Computed values

compound & space group & case & method & remark & result & experiment \\
\hline
SnPb$_{2}$SeTe$_{2}$ & P$\bar{3}$m1, #164 & - & DFT-PBE & doubtful & orientationally averaged effective hole mass (harmonic average) 0.109 mₑ & - \\
SnGeSe2 & Pm & - & DFT (LDA) & - & enthalpy of formation -0.28 eV per atom & - \\
Pb$_{3}$SiGe$_{4}$ & P$\bar{4}$3m, #215 & - & PET-MAD-S 1.6 (machine-learned potential) & - & lowest q = 0 optical phonon frequency ν$_{opt}$ (minus sign if imaginary) 35.41 cm^-1 & - \\
cubic CsO$_{4}$Cl & - & - & PET-OMat-S (machine-learned potential) & - & lowest q = 0 optical phonon frequency ν$_{opt}$ (minus sign if imaginary) -39.10 cm^-1 & - \\
ordered Zr$_{0.25}$Ti$_{0.75}$O$_{2}$ & C222, #21 & - & DFT-PBEsol & doubtful & low-frequency dielectric constant 94.4 & - \\
VTa2NbC4 & Pmm2 & - & DFT (LDA) & doubtful: the average over energy may be far from the value at the Fermi level itself, and can even change the other way & density of electronic states g(E) within roughly 0.2 eV on either side of the Fermi level 0.398 states/eV per atom & - \\
CuPt-ordered Ga2PAs & R3m & - & revPBE+D3 & - & V/N 22.1 Å^3/atom & - \\
wurtzite MgTe & - & - & PET-OMAD-S (machine-learned potential) & - & V/N 33.3 Å^3/atom & volume 32.42 Å³/atom (diffraction) \\
MoNb$_{2}$CN$_{2}$ & P-6m2, hexagonal & - & DFT (r2SCAN) & - & density of electronic states g(E) within roughly 0.2 eV on either side of the Fermi level 0.291 states/eV per atom & - \\
NbReS4 & P-6m2 & - & PBE+D3(BJ) & - & density of electronic states g(E) within roughly 0.2 eV on either side of the Fermi level 0.711 states/eV per atom; spin polarisation near the Fermi level 10.20 %; maximum spin magnetic moment on a single atom 0.199 μB & - \\
Nb$_{2}$SrPbO$_{6}$ & P4/mmm, #123 & - & r2SCAN+rVV10 & - & density of electronic states g(E) within roughly 0.2 eV on either side of the Fermi level 0.307 states/eV per atom & - \\
gamma-CuBr & F-43m & - & PET-OMat-S (machine-learned potential) & - & longitudinal wave speed c$_{L}$ in a polycrystal 3.457 km/s; transverse acoustic velocity v$_{T}$ in polycrystalline form 1.555 km/s; Debye temperature derived from elastic moduli 183.2 K & longitudinal speed of sound 3.33 km/s (single crystal, low temperature, resonant Brillouin scattering), Debye temperature 163 K (from elastic constants, from the elastic constants measured by Hanson et al.) \\
Al2NP & P-6m2 & - & DFT (LDA) & - & electron band mass 0.16 mₑ & - \\
MoW$_{2}$Si$_{6}$ & C222, #21 & at 8 gigapascals & MACE-MPA-0 (machine-learned potential) & - & V/N 13.1 Å^3/atom & - \\
SnCu$_{3}$Ag$_{3}$Sb & Pmm2, #25 & +2% biaxial strain parallel to (001) & PET-OMAD-S (machine-learned potential) & - & V/N 16.6 Å^3/atom & - \\
GaS & P6$_{3}$mc, #186 & +3.38% shear deformation between [1$\bar{1}$00] and [11$\bar{2}$0] & SevenNet-0+D3(BJ) (machine-learned potential) & - & strain-induced change in total energy 1.793 meV atom⁻¹; shear stress σ$_{s}$ 0.793 GPa & - \\
Li2ClF & P4/mmm & - & GW (G₀W₀@PBE) & - & calculated smallest valence-to-conduction band gap at the same k-point 9.784 eV & - \\
ordered Ge$_{0.25}$Si$_{0.75}$ & P3m1, #156 & -3% biaxial strain parallel to (0001) & DFT (r2SCAN) & - & electron band mass 0.25 mₑ & - \\
MnCaSi & P4/nmm, #129 & - & DFT (LDA) & - & density of electronic states g(E) within roughly 0.2 eV on either side of the Fermi level 0.755 states/eV per atom; spin polarisation near the Fermi level 6.61 %; maximum spin magnetic moment on a single atom 1.723 μB & ordered moment 3.3 μB (for Mn, roughly, by neutron diffraction) \\
ordered HgSe$_{0.5}$S$_{0.5}$ & P$\bar{4}$m2, #115 & in the unit cell of Cd$_{2}$SeS & rev-vdW-DF2 & - & calculated energy gap 0.00 eV & - \\
WZrSe$_{4}$ & - & sheet & PBE+SOC & doubtful & density of electronic states g(E) within roughly 0.2 eV on either side of the Fermi level 0.523 states/eV per atom & - \\
orthorhombic MgGeN2 & Pna21 & - & r2SCAN+D3(BJ) & - & electron band mass 0.26 mₑ & - \\
CdCl$_{2}$ & R$\bar{3}$m, #166 & -2% uniaxial deformation along [11$\bar{2}$0] & HSE06@PBE & - & calculated energy gap 4.75 eV & unstrained CdCl2 (R-3m): band gap 6.4 eV (single crystal, near-normal-incidence reflectance) \\
CdAg & Fd$\bar{3}$m, #227 & - & DFT-PBE & - & density of electronic states g(E) within roughly 0.2 eV on either side of the Fermi level 0.254 states/eV per atom; average band velocity magnitude at E$_{F}$ 14.89 10⁵ m/s & - \\